B1 ThSb / PBEsol / resistivity at 300 K of a square wire 8 nm wide: 28.5 μΩ cm
ordered Na₀.₅Li₀.₅ReN₂ (P3̄m1) / r²SCAN / net moment: 0.0 μB per atom
MoOBr₂ (C2/m) / r2SCAN, from the optical spectrum / plasma energy of the free electrons: 3.38 eV
K₃BC₂N₂ (Imm2) / r²SCAN / electronic permittivity: 3.49
Sr2MgWO6 (I4/m), temperature: 300 / Boltzmann equation in r2SCAN / mean lattice thermal conductivity in r2SCAN at 300 K: 2.7 W/(m K) / lattice thermal conductivity in its worst direction at 300 K by the Boltzmann equation in r2SCAN: 2.53 W/(m K) / ratio of the best direction's lattice thermal conductivity to the worst's at 300 K by the Boltzmann equation in r2SCAN: 1.17 / mean width of the phonons, as a share of their frequency, at 300 K by the Boltzmann equation in r2SCAN: 3.7 % / share of the lattice thermal conductivity that is tunnelling between modes at 300 K by the Boltzmann equation in r2SCAN: 16 %
HfGeTe₄ (Pmn2₁) / r2SCAN+rVV10 with independent particles and r2SCAN+rVV10's gap, at long wavelengths / long-wave birefringence by independent particles: 0.586 / long-wave refractive index by independent particles: 3.62
RbNaSiO₃ (Cmce) / r²SCAN / net moment: 0.0 μB per atom
Mg2MoTe2Cl4 (P3m1) / r2SCAN+rVV10 with independent particles and HSE06's gap, at long wavelengths / long-wave birefringence by independent particles: 0.580 / long-wave refractive index by independent particles: 2.67
TiNbN₂ (R3̄m) / r2SCAN, for the best-conducting or the mean polarisation (remark: above a zero of ε1 at 3.28 eV that is too damped to count) / energy of the lowest plasmon for the best-conducting or the mean polarisation: 15.61 eV
SiS₂ (Pna2₁) / HSE06 / calculated band gap: 4.2 eV
sulvanite-type Cu₃TaS₄ / HSE06 / volume: 22 Å³ per atom
KHfF₅ (P1̄) / r²SCAN / volume: 16 Å³ per atom
orthorhombic NiGe (Pnma) / r²SCAN / volume: 13 Å³ per atom [observed: volume = 13.40 Å³/atom (diffraction)]
BiSF (Pnma) / HSE06 / calculated band gap: 2.7 eV
Li₂TiCl₆ (P3̄1m), gap: G0W0 / the Bethe-Salpeter equation (on r2SCAN's bands, from G0W0's gap) / calculated photon energy of the first bright exciton (counted from G0W0's gap): 2.93 eV
cubic double perovskite Cs₂BiCuBr₆ / r2SCAN+rVV10 / net moment: 0.0 μB per atom
Na2MgF4 (Pbam) / r²SCAN / volume: 12 Å³ per atom
Pb6Sb6S17 (P21212) / r²SCAN / density: 5.68 g/cm³ / energy above competing phases: 10 meV/atom / cohesive energy: 3.28 eV/atom [observed: Pb6Sb6S17 (moëloite, orthorhombic, P2221): density = 5.86 g/cm³ (calculated from X-ray cell)]
BeTh(BO₃)₂ (C2/c) / r²SCAN / static permittivity: 12
Y₄SbTe₃ (Pm3̄m) / r²SCAN / share of sunlight that a flat surface absorbs: 52 % / plasmonic quality −ε1/ε2 at 800 nm: 1.03 / reflectance at 800 nm: 53 % / transmittance of daylight through a film 10 nm thick: 66 % / contrast of the reflectance between polarisations at 800 nm: 0 points / ratio of the second-greatest to the greatest of the three principal plasma energies: 1
SrCaGe (Pnma) / HSE06 / calculated band gap: 0.9 eV
Li3Ag2H2 (R-3m) / vdW-DF3-opt2 / energy of formation: -0.3 eV per atom
NbVO₅ (Pna2₁) / r2SCAN, of the electrons alone, at long wavelengths / refractive index: 2.196 / birefringence: 0.043
Li₂HgSn (Fm3̄m) / r²SCAN / energy of formation: -0.3 eV per atom